hybrid DFT (HSE06) gives Pb2TaO4 [I4/mmm] (at 2 GPa) a volume per atom of 15.0 Å3/atom. DFT (r2SCAN) predicts that CdSiPSb [No. 24] has a volume per atom of 25.5 Å3/atom. As measured, unstrained Mg2SiO4 (Fd-3m) has a volume of 9.36 Å³/atom (diffraction). rigid-ion Morse (force field) predicts that γ-Mg2SiO4 (uniaxial strain ε = +3% along [111]) has a volume per atom of 9.8 Å3/atom. EAM (force field) predicts that NiPt5Fe2 [No. 139] ((001) biaxial strain, ε = -1.2%) has a volume per atom of 13.3 Å3/atom. rVV10 gives PdPbS4 [No. 12] a volume per atom of 21.9 Å3/atom. DFT (PBEsol) gives In2AlBAs4 [No. 38] (pressure: 1 GPa) a volume per atom of 22.4 Å3/atom. DFT (PBEsol) predicts that BaCaAu2Ag2 [No. 12] has a volume per atom of 24.7 Å3/atom. DFT (r2SCAN) gives Al2B3N5 [No. 44] ((001) biaxial strain, ε = -2%) a volume per atom of 7.4 Å3/atom.